First-principles data

| formula | space group | theory | remark | calculated bandgap energy [eV] | measured |
|---|---|---|---|---|---|
| tetragonal PtRb2Cl4F2 | I4/mmm, No. 139 | HSE06 | - | 3.22 | - |
| orthorhombic CoCu2O3 | Pmmn, No. 59 | HSE06 | - | 3.06 | CoCu2O3 (Pmmn): band gap 1.34 eV (nanostructure, diffuse reflectance) |
| trigonal CdHoIO6 | P-31c, No. 163 | PBE | 4f levels left out | 2.00 | - |
| Na2BeH4 | P-3m1 | HSE06 | - | 5.54 | - |
| Li2MoSn6 | I4/m | r2SCAN | - | 0.00 | - |
| orthorhombic TlTe2 | Immm, No. 71 | r²SCAN+rVV10 | - | 0.00 | - |
| CsTaS3 | P63mc | PBE | - | 0.53 | - |
| cubic CuNaTe | F-43m, No. 216 | HSE06 | - | 1.69 | - |